DFT results

Pt2Cu (C2/c), on the lattice of Al2Cu by optB86b-vdW -> computed Eg 0.00 eV
Ga3MoSc2 (R-3m, rhombohedral) by DFT-PBEsol -> computed Eg 0.00 eV
Mg2CdZnTe4 (R3m) by PBEsol+D3(BJ) -> computed Eg 1.21 eV
zinc-blende SrO (F-43m) by DFT-HSE06 -> computed Eg 3.87 eV; vs observed: SrO (Fm-3m): band gap 5.7 eV
Y4CSeS2 (P2/m, monoclinic) by DFT-PBEsol -> computed Eg 0.00 eV
Ba2AsI (R-3m, rhombohedral) by DFT-HSE06 -> computed Eg 1.90 eV
NbInTlRbTe4 (I222, orthorhombic), at the lattice parameters of CsTlInNbTe4 by DFT (LDA) -> computed Eg 1.17 eV
Cr3Rb3Se2S4 (P1, triclinic) by DFT-HSE06 -> computed Eg 2.17 eV
K2CsAsO4 (I-42m, tetragonal), at 5 GPa by DFT-HSE06 -> computed Eg 5.80 eV
tetragonal BaO2, strained +3.6% in shear between [001] and [110] by GLLB-SC -> computed Eg 5.43 eV
GaS (Pnnm, orthorhombic) by DSH -> computed Eg 3.04 eV; vs observed: GaS (beta polytype, hexagonal, P63/mmc): band gap 2.59 eV (77 K)
AuScGe (F-43m, cubic), at the lattice parameters of ScAuSn by M06 -> computed Eg 0.96 eV
Hg2Mg2SSe3 (P3m1, trigonal), (10-10) plane strained biaxially by -3%, remaining dimensions unchanged by DFT-PBEsol (remark: doubtful: the gap is so narrow that the bands may be crossed or inverted) -> computed Eg 0.12 eV
Co2SbAsS2 (P21, monoclinic) by TASK -> computed Eg 0.87 eV
AcLi2NaP2 (P-3m1, trigonal), ε_biax = -1.5% in the (0001) plane by HISS+SOC -> computed Eg 1.61 eV
Ag4NaCl5 (I4/mmm, tetragonal), [001] axis strained by +1.5%, remaining dimensions unchanged by MVS -> computed Eg 2.03 eV
Ca2N2F (C2/c), +2% biaxial strain in the (001) plane, other dimensions held by optB86b-vdW -> computed Eg 0.00 eV
GaAgPtPd (I4/mmm, tetragonal) by N12 -> computed Eg 0.00 eV
HfGe4SiN8 (R3m) by HISS -> computed Eg 3.39 eV
In3P2Sb (P-4m2, tetragonal) by DFT-HSE06 -> computed Eg 0.52 eV
WSe2 (P63mc, hexagonal) by HSE06+D3(BJ) -> computed Eg 1.56 eV; vs observed: WSe2 (2H): band gap 1.2 eV (indirect, bulk)
V2PbO6 (C2/m, monoclinic) by evGW0@r2SCAN -> computed Eg 4.24 eV; vs observed: V2PbO6 (Pnma): band gap 2.6 eV
Al2AuAgO4 (P-6m2, hexagonal), [0001] axis strained by +3%, remaining dimensions unchanged by DFT (LDA) -> computed Eg 0.27 eV
Ag2AuHf (I4/mmm, tetragonal) by HISS -> computed Eg 0.00 eV
NaBO2 (C2/c, monoclinic), at the lattice parameters of AgBO2 by rVV10 -> computed Eg 3.35 eV
HgZnSSe (Pmm2) by DFT-PBEsol (remark: doubtful: the gap is so narrow that the bands may be crossed or inverted) -> computed Eg 0.07 eV
GaNb2 (I4/mmm, tetragonal) by HISS -> computed Eg 0.00 eV
GaInPSb (P21/m, monoclinic) by DFT-HSE06 -> computed Eg 0.00 eV
AgPt2Pd2Eu (Imm2, orthorhombic) by DFT-HSE06 -> computed Eg 0.00 eV
Bi2Sr2O7 (Imma, orthorhombic) by r2SCAN+D3(BJ) -> computed Eg 0.84 eV
ZnMg2O3 (Immm, orthorhombic), ε_[001] = +0.8%, uniaxial by DFT-r2SCAN -> computed Eg 3.57 eV
Ga4AgCuAs2S4 (C222, orthorhombic) by DFT-HSE06 -> computed Eg 1.09 eV